As measured, ErLiO2 (I41/amd) has a volume of 12.53 Å³/atom (diffraction).
Q: What does SevenNet-l3i5+D3(BJ) (machine-learned potential) give for tetragonal ErLiO₂?
A: The atomic volume is 12.2 Å^3/atom.

Task: estimate the SevenNet-0 (machine-learned potential) result for LuYO₃ in P3m1.
Answer: atomic volume 13.3 Å^3/atom

In the lab, Au2P3 (C2/m) shows a volume of 18.77 Å³/atom (diffraction).
Task: estimate the DFT (r2SCAN) result for Au₂P₃ in C2/m.
Answer: atomic volume 19.2 Å^3/atom

Task: estimate the DFT (PBEsol) result for GaIn₂AlTe₄ in I222.
Answer: atomic volume 28.1 Å^3/atom

Q: What does DFT (PBEsol) give for PdTiSi in F4̄3m?
A: The atomic volume is 16.4 Å^3/atom.

When ScN (Fm-3m) is measured, the volume is 10.94 Å³/atom (diffraction).
Q: What does DFT (PBE) give for zinc-blende ScN in F-43m?
A: The atomic volume is 14.7 Å^3/atom.

Q: What does MACE-MPA-0+D3(BJ) (machine-learned potential) give for CdInGaSe4 in I-4?
A: The atomic volume is 27.0 Å^3/atom.

As measured, VTaO5 (Pnma) has a volume of 16.19 Å³/atom (diffraction).
Q: What does DFT (PBEsol) give for VTaO₅ in P2₁/m?
A: The atomic volume is 12.8 Å^3/atom.

Q: What does DFT (PBEsol) give for AlGaSe₃ in Cm?
A: The atomic volume is 22.1 Å^3/atom.

Q: What does DFT (PBEsol) give for ZnRbCl₃ in P6₃/mmc?
A: The atomic volume is 25.1 Å^3/atom.

Q: What does AM05 give for ZrHf₃O₈ in Amm2?
A: The atomic volume is 11.0 Å^3/atom.

Task: estimate the PET-OMAD-S (machine-learned potential) result for ScInN2 in Pmmn.
Answer: atomic volume 11.8 Å^3/atom

Q: What does DFT (PBE) give for Sc2O2Se in I4/mmm?
A: The atomic volume is 15.0 Å^3/atom.

When SnO (P4/nmm) is measured, the volume is 18.13 Å³/atom (296 K, diffraction).
Q: What does PBE+D3(BJ) give for alpha-SnO in P4/nmm?
A: The atomic volume is 17.5 Å^3/atom.

Task: estimate the MACE-MPA-0 (machine-learned potential) result for IrTiO₄ in Cmmm.
Answer: atomic volume 11.1 Å^3/atom

Q: What does SevenNet-l3i5+D3(BJ) (machine-learned potential) give for CdZn2O3 in Imm2?
A: The atomic volume is 13.5 Å^3/atom.